Simulation summary

- ferroelectric LiTaO3 (R3c): PBEsol volume 11 Å3/atom [expt.: volume 10.56 Å³/atom (diffraction)]
- β-HgS (F-43m): r2SCAN volume 26 Å3/atom [expt.: volume 25.05 Å³/atom (diffraction)]
- ordered Cd₀.₅Zn₀.₅O (P3m1, #156): PET-OMAD-S (machine-learned potential) volume 14 Å3/atom
- Fe1 Ni1 Te2 (P3̄m1, #164), -1.2% biaxial strain parallel to (112̄0): SevenNet-0 (machine-learned potential) volume 18 Å3/atom
- HfZrSi2O8 (Pm): PBEsol volume 17 Å3/atom
- Bi1 Nb2 S4 Sb1 (P3̄m1, #164): r2SCAN volume 22 Å3/atom
- BST50 (P4/mmm, #123), 33% unlike-species pairs, P4/mmm ordering: PBEsol volume 12 Å3/atom
- InGa2Sb3 (Imm2), at 1 GPa: PBEsol volume 30 Å3/atom
- Ba1 Cu1 Fe1 O5 Y1 (P4mm, #99): PET-OMat-S (machine-learned potential) volume 13 Å3/atom
- H2CdO2 (P-3m1), -0.8% biaxial strain in the (0001) plane: PBE+D3(BJ) volume 10 Å3/atom [expt.: unstrained H2CdO2 (Cm): volume 9.85 Å³/atom (diffraction)]
- GaAlNAs (P3m1): PW91 volume 17 Å3/atom
- C6 Pb1 Si5 (P3m1, #156), -3.6% biaxial strain parallel to (0001): PBE volume 11 Å3/atom
- Ag11 Cu1 Sn4 (Amm2, #38), +0.8% biaxial strain parallel to (001): PBEsol volume 18 Å3/atom
- TaWAs2 (Pmm2): PBEsol volume 16 Å3/atom
- Ga2AlN3 (Imm2): LDA volume 11 Å3/atom
- Al4 As2 P1 Sb1 (R3m, #160), -0.5% strain applied along the [0001] axis: r2SCAN volume 24 Å3/atom